crystal; space group; system; functional; remark; result; experiment
Ti3Al7 intermetallic; C2/m; (110)-oriented surface, t_film = 15.0 Å; GGA-PBEsol; -; work function φ 4.05 eV; -
NbVFe2 intermetallic; P4/mmm; W_V defect, 1/8 substitution; r²SCAN+rVV10; doubtful; "DOS near EF (about ±0.4 eV) 0.820 states/eV per atom; spin polarisation in the vicinity of the Fermi level 21.91 %; total spin magnetic moment of the cell 19.32 μ_B; largest local magnetic moment (spin contribution) 2.233 μ_B"; -
MgGa intermetallic; P-6m2; (11-20)-oriented surface, t_film = 4.7 Å; HSE; -; DOS near EF (about ±0.2 eV) 0.332 states/eV per atom; -
Ti2WRu6Al3; P-3m1; Ag substituting for Ti, 1 in 6; GGA-PBEsol; -; substitution energy 3.25 eV; -
Ge7Si9; Cm; neutral V_Si defect (site 7 of 9), 48 atoms per supercell; r²SCAN; -; "average outward displacement of the defect's nearest neighbors -0.177 angstrom; largest displacement of a host atom 0.375 angstrom"; -
CoPd2; Immm; (001) surface, 16.2 Å film; BEEF-vdW; -; work function φ 4.82 eV; -
Al3Ga3PAs5; P1; neutral V_Ga defect (site 2 of 3), 24 atoms per supercell; HSE12; doubtful: the moment doesn't fit the electron count, so bands are partly filled on this k-mesh; "theoretical widest DOS gap near the Fermi level EF 0.971 eV; theoretical occupied-unoccupied gap 0.000 eV; total spin magnetic moment of the cell 1.5 μ_B; largest local magnetic moment (spin contribution) 0.347 μ_B"; -
scandium phosphide Sc3P; Pnma; neutral V_P defect, 32 atoms per supercell; r²SCAN; -; DOS near EF (about ±0.4 eV) 0.987 states/eV per atom; -
silver palladium oxide Ag2PdO2; Immm; -; SevenNet-0 (machine-learned potential); -; mean atomic volume 14.4 A^3/atom; volume = 13.56 Å³/atom (diffraction)
UHg2 intermetallic; P6/mmm; (10-11)-oriented surface, t_film = 9.8 Å; rVV10; doubtful: it includes the strain energy of another functional's geometry; surface energy per unit area 1.14 J/m^2; -
yttrium molybdenum selenide YMo6Se8; R-3; -; LDA; -; DOS near EF (about ±0.4 eV) 0.337 states/eV per atom; -
C54-TiSi2; -; Pb_Ti defect, 1/12 substitution; r²SCAN+SOC; -; DOS near EF (about ±0.4 eV) 0.366 states/eV per atom; -
Sn2GeSi2; C2/m; Al_Ge defect, 1/6 substitution; r²SCAN; -; DOS near EF (about ±0.4 eV) 0.115 states/eV per atom; -
barium molybdenum telluride BaMo3Te3; P63/m; (0001)-oriented surface, t_film = 11.4 Å; rMS-RPBEl; -; work function φ 3.08 eV; -
thulium hydride TmH3; P63/mmc; -; HISS; -; "DOS near EF (about ±0.4 eV) 0.008 states/eV per atom; largest local magnetic moment (spin contribution) 1.953 μ_B"; -
Mg4Zn3 intermetallic; R-3; neutral V_Mg defect (next to 2 Mg and 6 Zn), 28 atoms per supercell; GGA-PBEsol; -; DOS near EF (about ±0.4 eV) 0.317 states/eV per atom; -